Calculated properties

At the HSE06 level, Ca2Cu2HfS5 [C2/m] shows a calculated minimum direct band gap of 1.26 eV.

When O4PrV (I41/amd) is measured, the band gap is 3.06 eV (optical absorption). According to HSE06, monazite-type O4PrV (remark: 4f levels left out) has a calculated minimum direct band gap of 5.20 eV.

According to HSE06, Cu2ZnSiTe2Se2 [C2] has a calculated minimum direct band gap of 1.47 eV and a calculated Eg (with SOC) of 1.33 eV.

At the HSE06 level, Ag2Cd3Cl8 [R-3m] shows a calculated minimum direct band gap of 3.73 eV.

At the HSE06 level, trigonal Bi4GeSe7 [P-3m1] shows a calculated minimum direct band gap of 0.90 eV and a calculated Eg (with SOC) of 0.27 eV.

In experiments on BaO (Fm-3m), the band gap is 4.2 eV (single crystal). In experiments on BaO (NaCl type, Fm-3m), the smallest direct gap is 3.98 eV (single crystal, 2 K, direct gap at X point). According to HSE06, NiAs-type BaO [P63/mmc] has a calculated minimum direct band gap of 3.84 eV and a calculated Eg (with SOC) of 3.80 eV.

At the HSE06 level, trigonal GeInO3 [P-31m] shows a calculated minimum direct band gap of 3.11 eV and a calculated Eg (with SOC) of 2.80 eV.

According to HSE06, orthorhombic AlBaLaO4 [P2_12_12_1] has a calculated minimum direct band gap of 6.12 eV.

At the HSE06 level, monoclinic C2CsO6Pr [C2/c] (remark: 4f levels left out) shows a calculated minimum direct band gap of 6.00 eV.

At the HSE06 level, Ba4OF6 [P42/nmc] shows a calculated minimum direct band gap of 5.07 eV.

According to HSE06, monoclinic N6Ta3Y [P2_1/m] has a calculated minimum direct band gap of 0.97 eV.

At the HSE06 level, monoclinic HgO14P2Sr2Te2Zn2 [P2_1/c] shows a calculated minimum direct band gap of 4.68 eV.

At the HSE06+D3 level, Cu2ZnSiTeS3 [P1] shows a calculated minimum direct band gap of 2.43 eV, a calculated Eg (with SOC) of 2.37 eV, a mass density of 4.77 g/cc and a formation energy with respect to competing phases of 36 meV atom⁻¹.

At the HSE06 level, rhombohedral RhS3Si [R-3] shows a calculated minimum direct band gap of 1.80 eV.

At the HSE06 level, tetragonal CuGaHg2S4 [I-4] shows a calculated minimum direct band gap of 1.02 eV and a calculated Eg (with SOC) of 1.01 eV.

According to HSE06, orthorhombic Mg4STe3 [Pmm2] has a calculated minimum direct band gap of 2.73 eV and a calculated Eg (with SOC) of 2.55 eV.

Experiment gives AsOYZn (P4/nmm) a band gap of 1.9 eV (optical). According to HSE06, tetragonal AsOYZn [P4/nmm] has a calculated minimum direct band gap of 1.81 eV.

According to HSE06, Nb9VO25 [I-4] has a calculated minimum direct band gap of 3.72 eV.

According to HSE06, monoclinic Ag2GeHgS3Se [Cm] has a calculated minimum direct band gap of 1.04 eV and a calculated Eg (with SOC) of 1.04 eV.

At the HSE06+D3 level, orthorhombic AsCdP [I2_12_12_1] shows a calculated minimum direct band gap of 1.85 eV, a calculated Eg (with SOC) of 1.21 eV, a mass density of 5.39 g/cc and a formation energy with respect to competing phases of 24 meV atom⁻¹.

According to HSE06, monoclinic Ba2GaNSn [P2_1/m] has a calculated minimum direct band gap of 0.64 eV and a calculated Eg (with SOC) of 0.10 eV.

At the HSE06 level, monoclinic AlO9V3 [C2/c] shows a calculated minimum direct band gap of 3.89 eV.

At the HSE06 level, orthorhombic LiNdO6Ti2 [Pmc2_1] (remark: 4f levels left out) shows a calculated minimum direct band gap of 4.87 eV.

Experimentally, ClTl (CsCl structure, Pm-3m) has a smallest direct gap of 3.41 eV (4.2 K, X6+ to X6-). Experimentally, ClTl (Pm-3m) has a band gap of 3.22 eV (indirect). According to HSE06, B1 ClTl has a calculated minimum direct band gap of 3.03 eV and a calculated Eg (with SOC) of 2.81 eV.